DFT results

DFT (PBEsol) gives In6AlAs7 [R3m, no. 160] a C44 of 24.39 GPa, a Poisson's ratio (Hill) of 0.292, a theoretical Vickers hardness (H_v, empirical model) of 4.176 GPa, an isotropic aggregate V_P of 4.190 km s⁻¹, a v_t (polycrystal) of 2.269 km s⁻¹ and a Debye temperature from elastic constants of 250.1 K. hybrid DFT (HSE06) gives AgAuInAlS2Se2 [C2, no. 5] a ΔH_f of -0.60 eV atom⁻¹. PET-OMAD-S (machine-learned potential) predicts that LaPdGaSn [R3m, no. 160] has a G_VRH of 27.83 GPa, a Hill Young's modulus E_H of 74.40 GPa, a C11 of 139.2 GPa, a C12 of 68.45 GPa, a C13 of 58.29 GPa and a C33 of 76.58 GPa. SevenNet-0+D3(BJ) (machine-learned potential) gives ZnTe [P6422] (+2.4% biaxial strain in the (11-20) plane, other dimensions held) (remark: without LO-TO splitting) a highest Γ-point phonon frequency of 157 cm⁻¹. Experimentally, unstrained ZnTe (zinc blende, F-43m) has a highest zone-centre phonon of 177 cm⁻¹ (single crystal, 300 K, off-resonance Raman). B3PW91 predicts that MgAl4As4Se [R3m, no. 160] (in the CdAl4As4Se lattice) has a theoretical smallest direct gap of 2.752 eV. DFT (PBEsol) gives MgZn6Se6Te [R3m, no. 160] a frequency of the lowest Γ-point optical mode (negative values denote imaginary frequencies) of 23.90 cm⁻¹, a lattice thermal conductivity at 300 K, averaged over x, y and z of 7.420 W m-1 K-1, a lattice thermal conductivity perpendicular to the c axis at 300 K of 8.359 W m-1 K-1, a lattice thermal conductivity κ_L along c at 300 K of 5.543 W m-1 K-1 and an isotropic average of the lattice thermal conductivity tensor at 300 K in the absence of isotopic disorder of 7.728 W m-1 K-1. PET-OMat-S (machine-learned potential) gives low quartz (SiO2) (P = 8 GPa) a volume per atom of 11.4 Å³ per atom. When SiO2 (P3221) at ambient pressure is measured, the volume is 12.55 Å³/atom (diffraction). DFT (PBEsol) gives HfNb2 [P-6m2, no. 187] a frequency of the lowest Γ-point optical mode (negative values denote imaginary frequencies) of -93.07 cm⁻¹.